First-principles data

Experiment gives KCl (Fm-3m) a band gap of 8.7 eV (rock salt, mostly low-temperature values).
Task: estimate the GW (G0W0@PBE) result for KCl.
Answer: theoretical Eg 8.05 eV

When Ga0.5In0.5P (alloy, F-43m) is measured, the band gap is 1.9 eV (298 K, direct, random alloy (disordered Ga/In)).
Q: What does GW (G0W0@PBEsol) give for CuAu-ordered InGaP2 (P-4m2)?
A: The theoretical Eg is 1.68 eV.

In experiments on TiRu (B2, Pm-3m) at ambient pressure, the band gap is 0 eV (a metal, no gap).
Q: What does LDA (VWN) give for B2 TiRu (Pm-3m) (at 6 GPa)?
A: The theoretical Eg is 0.00 eV.

Q: What does HSE06+D3(BJ) give for anhydrite (CaSO4) (Cmcm)?
A: The theoretical Eg is 8.12 eV.

As measured, LiZnN (F-43m) has a band gap of 1.91 eV (at an unstated temperature).
Q: What does MS2 give for half-Heusler LiZnN?
A: The theoretical Eg is 0.68 eV.

Measurements on unstrained GaAs (zincblende, F-43m) find a band gap of 1.43 eV.
Task: estimate the PW91 result for zinc-blende GaAs (F-43m) (-1% biaxial strain in the (001) plane).
Answer: theoretical Eg 0.48 eV

In the lab, NaYS2 (R-3m) shows an optical gap of 4.01 eV (at room temperature, from photoluminescence excitation spectra, on an Eu-doped single crystal).
Task: estimate the GW (G0W0@PBE) result for NaYS2 (R-3m).
Answer: theoretical Eg 3.66 eV

Task: estimate the GGA-PBEsol result for NiSi3P4 (I-42m).
Answer: theoretical Eg 0.26 eV

Task: estimate the HSE03 result for ScInN2 (P4/mmm) (superlattice with a 1 + 1 repeat).
Answer: theoretical Eg 1.48 eV

Task: estimate the LDA result for HfAl2 (P6/mmm).
Answer: theoretical Eg 0.00 eV

As measured, KYS2 (R-3m) has a band gap of 4.01 eV (doped, band edge in photoluminescence excitation).
Task: estimate the LDA result for KYS2 (R-3m).
Answer: theoretical Eg 2.01 eV

Task: estimate the GGA-PBEsol result for Ge2Si (I4_1/amd) ((001)-plane biaxial strain: +1%).
Answer: theoretical Eg 0.34 eV

Experiment gives unstrained SrS (Fm-3m) a band gap of 4.1 eV (298 K).
Q: What does PBE+SOC give for rock salt SrS (+3% [001]/[110] shear strain)?
A: The theoretical Eg is 2.35 eV.

Q: What does rSCAN give for L12 Pt3Zn (Pm-3m)?
A: The theoretical Eg is 0.00 eV.

In the lab, LiF (Fm-3m) at ambient pressure shows a band gap of 14.0 eV (approximate value).
Q: What does PBE0 give for LiF (P = 20 GPa)?
A: The theoretical Eg is 14.32 eV.

Task: estimate the PBE0 result for Na3As-type Li3P ((0001)-plane biaxial strain: -1%).
Answer: theoretical Eg 1.89 eV

When unstrained Nb3Sn (A15, Pm-3n) is measured, the band gap is 0 eV (a metal, no gap).
Q: What does GGA-PBEsol give for cubic Nb3Sn ((001)-plane biaxial strain: +1.5%)?
A: The theoretical Eg is 0.00 eV.

In experiments on unstrained ZnSe (zincblende, F-43m), the band gap is 2.7 eV (298 K).
Q: What does GGA-PBE give for ZnSe ((001)-plane biaxial strain: +2.4%)?
A: The theoretical Eg is 0.96 eV.

Measurements on SiO2 (P42/mnm) find an optical gap of 8.75 eV (single crystal, 290 K, optical absorption threshold).
Task: estimate the GGA-PBE result for stishovite (SiO2).
Answer: theoretical Eg 5.14 eV

Task: estimate the HSE result for Ga3P2As (P3m1).
Answer: theoretical Eg 2.06 eV

Task: estimate the GW (G0W0@LDA) result for antifluorite Li2Se (Fm-3m).
Answer: theoretical Eg 4.40 eV

As measured, unstrained InP (zincblende, F-43m) has a band gap of 1.42 eV.
Q: What does HSE give for zinc-blende InP (F-43m) (-0.5% uniaxial strain along [111])?
A: The theoretical Eg is 1.31 eV.

When FeSi (P213) at ambient pressure is measured, the band gap is 0.04 eV (approximate value, correlation-induced gap).
Q: What does GW (G0W0@PBE) give for epsilon-FeSi (P2_13) (P = 16 GPa) (remark: doubtful)?
A: The theoretical Eg is 0.16 eV.

Experiment gives ZrSiO4 (amorphous) a band gap of 6.0 eV.
Task: estimate the PBE0@PBE result for reidite (ZrSiO4) (I4_1/a).
Answer: theoretical Eg 7.17 eV

Task: estimate the B3LYP result for half-Heusler TiCoSb (P = 8 GPa).
Answer: theoretical Eg 2.08 eV

Measurements on GaAl2N3 (alloy, P63mc) find a band gap of 4.87 eV (film, optical transmittance and reflectance).
Q: What does GW (G0W0@PBE) give for GaAl2N3 (P3m1)?
A: The theoretical Eg is 4.29 eV.

Task: estimate the HSE03 result for antifluorite Rb2S.
Answer: theoretical Eg 2.81 eV

As measured, SiC (P63mc) has a band gap of 3.33 eV (2H).
Task: estimate the optB88-vdW result for 2H-SiC (P6_3mc).
Answer: theoretical Eg 2.45 eV

Measurements on unstrained CaS (NaCl type, Fm-3m) find a band gap of 4.43 eV (single crystal, 2 K, indirect, X conduction band to Γ valence band).
Task: estimate the GW (G0W0@PBE) result for rock-salt CaS (Fm-3m) (+0.75% biaxial strain in the (001) plane).
Answer: theoretical Eg 4.07 eV

Experimentally, CdTe (F-43m) has a band gap of 1.44 eV (cubic, direct).
Task: estimate the PBE+D3(BJ)+SOC result for zinc-blende CdTe (F-43m).
Answer: theoretical Eg 0.44 eV

Task: estimate the GGA-PBEsol result for NaTiO2 (R-3m) (cell parameters taken from NaScO2).
Answer: theoretical Eg 0.00 eV

Experimentally, unstrained ZnS0.5Te0.5 (alloy) has a band gap of 2.36 eV.
Q: What does HSE06@PBE give for Zn2STe (R3m) ([0001] axis strained uniaxially by -1%)?
A: The theoretical Eg is 1.16 eV.